DFT results

| crystal | space group | case | method | remark | result | experimental value |
|---|---|---|---|---|---|---|
| Pb$_{2}$SnI$_{6}$ | P3m1 | - | rev-vdW-DF2 | - | formation energy per atom -0.9 eV atom⁻¹ | - |
| Zr$_{4}$O$_{7}$S | Pmm2 | - | DFT (PBEsol) | doubtful | electron band mass 0.86 m₀ | - |
| B4 MgO | - | [1$\bar{1}$00], [0001] shear strain component = +3.6% | GW (G0W0@PBE) | - | calculated bandgap 5.5 eV | unstrained MgO (Fm-3m): band gap = 7.8 eV (direct) |
| Ba$_{2}$YNbO$_{6}$ | Fm$\bar{3}$m | cell parameters taken from Ba$_{2}$ScNbO$_{6}$ | RPBE | - | lowest zone-center optical phonon frequency (negative if imaginary) -96.57 cm^-1 | - |
| ordered Mg$_{0.5}$Zn$_{0.5}$O | Pmn2$_{1}$ | - | DFT (PBEsol) | - | formation energy per atom -2.1 eV atom⁻¹ | - |
| HfSnSe$_{4}$ | P$\bar{4}$m2 | - | SevenNet-0 (machine-learned potential) | - | formation energy per atom -0.7 eV atom⁻¹ | - |
| W$_{3}$MoS$_{4}$Se$_{4}$ | Pmm2 | - | HSE06@PBE | - | calculated bandgap 1.3 eV | - |
| ordered Sc$_{0.5}$In$_{0.5}$N | C2/m | +3% (001) biaxial strain, out-of-plane dimension fixed | DFT (PBEsol) | doubtful | strain energy E$_{s}$ 27.28 meV atom⁻¹ | - |
| BaTiS3 | R3m | - | DFT (PBEsol) | - | formation energy per atom -1.7 eV atom⁻¹ | - |
| PtSe2 | - | sheet, -1.2% uniaxial strain in its plane, at right angles to a shortest lattice vector | DFT (PBEsol) | - | average nearest-neighbour interatomic distance 2.491 Å; thickness t measured between outermost atomic centres 2.611 Å; minimum first-shell coordination distance d$_{min}$ of Pt 2.491 Å; longest center-to-vertex distance in the Pt coordination polyhedron 2.498 Å; lateral strain ε$_{lat}$ (in-plane) 0.342 % | - |
| ordered Sn$_{0.2}$Ge$_{0.8}$Te | I4/mmm | - | DFT (r2SCAN) | doubtful: the gap is so narrow that the bands may be crossed or inverted | calculated bandgap 0.1 eV | - |
| MnRuPtNi$_{9}$ | P4mm | - | DFT (PBE) | - | net magnetic moment μ 0.8 μB per atom | - |
| β-SiBr$_{4}$ | - | - | CHGNet 0.3.0+D3(BJ) (machine-learned potential) | - | volume 31 A^3/atom | volume = 33.91 Å³/atom (147 K, diffraction) |
| wurtzite GaAs | - | - | Tersoff (force field) | - | volume 23 A^3/atom | GaAs (F-43m): volume = 22.59 Å³/atom (diffraction) |
| GaTe | R3m | - | PBE+D3(BJ) | doubtful: the gap is so narrow that the bands may be crossed or inverted | calculated smallest valence-to-conduction band gap at the same k-point 0.453 eV | GaTe (P63/mmc): smallest direct gap = 1.45 eV (film, optical transmission) |
| CdHg$_{2}$Zn$_{5}$Se$_{8}$ | Pm | - | PBE0@PBE | - | calculated smallest valence-to-conduction band gap at the same k-point 2.079 eV | - |